According to BLYP, a Bi_Mg center in Al₂HfMgO₆ (Imm2) (on 1 of 4 sublattice sites) has a total spin moment ms of the cell of 1 μ_B and a largest on-site spin moment of 0.386 μ_B. According to DFT (PBEsol), Ag substituting for Hg in HgMnO3 (Pm-3m) (25% Ag) has a total spin moment ms of the cell of 10.98 μ_B and a largest on-site spin moment of 2.411 μ_B. At the HSE06 hybrid DFT level, a neutral Va_Te center in wurtzite cadmium telluride (36-atom host supercell) (remark: doubtful) shows a theoretical widest band gap in the vicinity of the Fermi level of 1.615 eV. Measurements on CdTe (P63mc) find a band gap of 1.47 eV (film, UV-Vis absorption). At the DFT (PBE) level, MoN₂V (P-6m2) shows a formation energy per atom of -0.78 eV per atom.